- FeSbTe (P2₁/c): r2SCAN net moment 0.00 μB per atom
- PSU (P4/nmm): r2SCAN net moment 0.85 μB per atom [experiment: saturation moment per atom = 0.3433 μB (single crystal, 20 K, vibrating-sample magnetometry)]